Q: What does DFT-r2SCAN give for the (101̄4) face of CaO₃Ti (R3̄c)?
A: The γ_surf is 1.18 J m⁻².

Task: estimate the DFT-r2SCAN result for Gd₄NaS₅ (I4/m).
Answer: B_0 80 GPa

Q: What does r²SCAN+rVV10 give for ordered CdTe₀.₂₅Se₀.₇₅ (Pmm2)?
A: The crystallographic density D_x is 5.66 g/cc, the energy above the lowest-energy combination of other phases is 8 meV per atom and the crystal binding energy relative to isolated atoms is 2.66 eV atom⁻¹.

Task: estimate the DFT-r2SCAN result for SrZrO3 (Pnma).
Answer: net spin moment 0.00 μ_B/atom

Task: estimate the DFT-r2SCAN result for EuGd2Te4 (Pnma) (temperature: 300) (remark: without scattering by spins).
Answer: LTC in the direction of easiest heat flow at 300 K from the phonon Boltzmann equation at the r2SCAN level 1.26 W m-1 K-1, average lattice thermal conductivity κ_L at 300 K without isotope scattering (Boltzmann transport equation, r2SCAN) 0.83 W m-1 K-1, phononic thermal conductivity κ_ph parallel to the crystallographic a axis at 300 K from the BTE at the r2SCAN level 0.49 W m-1 K-1, lattice thermal conductivity along the b axis at 300 K (BTE, r2SCAN) 1.26 W m-1 K-1 and lattice thermal conductivity along [001] at 300 K obtained by solving the BTE with r2SCAN force constants 0.73 W m-1 K-1

Task: estimate the phonons alone in PBEsol, with the spins held in order, at 300 K result for bcc Fe (Im3̄m) (remark: relaxed again to a volume 8% smaller than its try's).
Answer: electron MFP for e-ph scattering ℓ_e-ph(300 K) 11.0 nm and resistivity due to electron-phonon scattering at 300 K 5.92 uOhm cm
In experiments on it, the resistivity is 9.71 μΩ cm (purified).

Q: What does rev-vdW-DF2 give for CaGeN2 (I-42d)?
A: The crystallographic density D_x is 4.43 g/cc and the energy above the lowest-energy combination of other phases is -131 meV per atom.

Q: What does derived from Berry phases for the Born charges (r²SCAN+U) give for β-FeMoO₄?
A: The max. principal BEC of Mo is 4.77 e.

Q: What does r²SCAN, of the electrons alone, at long wavelengths give for lakargiite (CaO₃Zr)?
A: The birefringence Δn is 0.020 and the optical index n is 2.065.
When it is measured, the refractive index is 2.05 (orthorhombic perovskite, at 589 nm, least principal value).

Q: What does DFT-HSE06 give for O₄SrTe (Pbcn)?
A: The static k value is 9.1.

Q: What does DFT-r2SCAN give for GeNbSc (I4/mmm)?
A: The B_0 is 119 GPa.

Task: estimate the DFT-HSE06 result for SnTe₅ (P2/m).
Answer: enthalpy of formation -0.01 eV atom⁻¹

Task: estimate the DFT-HSE06 result for AuGaSeTe (Cc).
Answer: calculated band-gap energy 1.95 eV

Task: estimate the r²SCAN+rVV10 result for Cs₂HgTe (Fm3̄m).
Answer: enthalpy of formation -0.94 eV atom⁻¹

Task: estimate the DFT-r2SCAN result for Gd2ZrO5 (P21/c).
Answer: enthalpy of formation -3.72 eV atom⁻¹

Q: What does DFT-r2SCAN give for BCuNi₃Tb (P6/mmm)?
A: The bulk resistivity at room temperature is 15.8 uOhm cm.

Q: What does DFT-r2SCAN give for the (21-31) surface of Ag6VF12 (R-3)?
A: The γ_surf is 0.29 J m⁻².

Q: What does r²SCAN+rVV10 give for BeCu₂SiTe₄ (I4̄2m)?
A: The V/N is 24.8 Å3/atom.

Task: estimate the r²SCAN+DMFT at 600 K with a fixed double counting result for Mn₃Pd₅ (Cmmm).
Answer: relative change in resistivity for a tenfold reduction in the assumed scattering rate 20 %, paramagnetic PF (DMFT, 600 K) 10.1 μW/(cm K²) and electronic contribution to the thermal conductivity of the paramagnetic phase at 600 K (DMFT) 15.7 W m-1 K-1

Q: What does Boltzmann transport with scattering in proportion to the density of states (r²SCAN's bands fitted to HSE06's, with spin-orbit coupling) give for orthorhombic SiSr₂ (temperature: 900, bands: hse06)?
A: The thermopower of the undoped material at 900 K with DOS-proportional scattering is -461 μV K⁻¹.

Task: estimate the Boltzmann equation in r²SCAN, with Ga's mass set to 27 result for GaNbO4 (C2/m) (temperature: 300, mass of: Ga, mass: 27.0).
Answer: relative coherence contribution to the lattice thermal conductivity at 300 K (BTE, r2SCAN, one element's mass changed) 5.08 %, four-phonon contribution to the total scattering rate of heat-carrying phonons at 300 K with one element's mass modified (BTE, r2SCAN) 6.3 %, κ-weighted median phonon MFP at 300 K with mass substitution on one element (Boltzmann transport, r2SCAN meta-GGA) 63.2 nm, κ_ph,a (300 K, r2SCAN BTE, modified mass for one atomic species) 8.15 W m-1 K-1, κ_l,b (300 K, BTE, r2SCAN, mass substitution on one element) 12.88 W m-1 K-1 and κ_L along c at 300 K (r2SCAN BTE, mass of one atomic species changed) 9.56 W m-1 K-1

Q: What does DFT-r2SCAN give for Ir₂NbTi₃ (P4mm)?
A: The crystallographic density D_x is 10.98 g/cc, the energy above the lowest-energy combination of other phases is 64 meV per atom, the crystal binding energy relative to isolated atoms is 6.46 eV atom⁻¹ and the electronic density of states at the Fermi level N(E_F) is 0.30 per eV per atom.

Q: What does a learned potential, in random cells that it relaxed and DFT didn't give for BaSr3O4 (Pm-3m) (pair: Ba Sr)?
A: The chemical ordering energy from an ML potential on its own optimized structures, without DFT reoptimization is -21 meV per atom.

Q: What does r²SCAN+rVV10 give for BMgNaO₃ (C2/c)?
A: The V/N is 9.7 Å3/atom.
Measurements on it find a volume of 10.02 Å³/atom (295 K, diffraction).

Task: estimate the DFT-HSE06 result for Hf₂LiN₃ (Cmcm).
Answer: largest principal value of the lattice thermal conductivity tensor at 300 K (HSE06, phonon BTE) 24.62 W m-1 K-1 and κ_L enhancement of the isotopically pure crystal over natural abundance at 300 K in HSE06 0.69 %

Q: What does DFT-r2SCAN give for Ru₂Ta₃V (Cmmm)?
A: The V/N is 15.6 Å3/atom.

Task: estimate the r²SCAN+rVV10 result for the (103) surface of Na3Cd4 (Immm) (remark: perhaps lowered by a distortion).
Answer: γ_surf 0.48 J m⁻²

Task: estimate the DFT-HSE06 result for Be₄KP₃ (P4/mmm).
Answer: calculated band-gap energy 1.33 eV

Q: What does DFT-HSE06 give for TlLaSe2 (R-3m) (temperature: 300)?
A: The largest principal value of the lattice thermal conductivity tensor at 300 K (HSE06, phonon BTE) is 1.15 W m-1 K-1, the isotopically pure mean κ_L at 300 K (HSE06, BTE) is 1.00 W m-1 K-1, the τ_4ph⁻¹/τ_tot⁻¹ for heat-carrying phonons at T = 300 K (HSE06, Boltzmann equation) is 25.6 %, the thermal-conductivity-weighted median phonon mean free path at 300 K from HSE06 BTE calculations is 4.1 nm, the phonon thermal conductivity along a at 300 K from the BTE with HSE06 force constants is 1.15 W m-1 K-1 and the κ_ph,b (300 K, HSE06 BTE) is 1.15 W m-1 K-1.

Task: estimate the AMSET, without screening, in r²SCAN with spin-orbit coupling result for K₂S₃Th (C2/m) (temperature: 600, carriers: electrons, doping: 19).
Answer: electron mobility at 600 K (AMSET) 2 cm²/(V s), AMSET-predicted Seebeck coefficient α at 600 K for 10¹⁹ cm⁻³ electron doping -456 μV K⁻¹ and AMSET power factor at 600 K and optimal electron doping 2.9 μW/(cm K²)

Q: What does r²SCAN with the coupling to phonons give for C₃Ta₄ (R3m)?
A: The Sommerfeld constant γ from r2SCAN is 3.79 mJ/(mol K²).

Q: What does DFT-r2SCAN give for Co₄GeMn₃ (R3̄m)?
A: The crystallographic density D_x is 8.55 g/cc, the energy above the lowest-energy combination of other phases is 31 meV per atom, the crystal binding energy relative to isolated atoms is 4.26 eV atom⁻¹ and the electronic density of states at the Fermi level N(E_F) is 0.55 per eV per atom.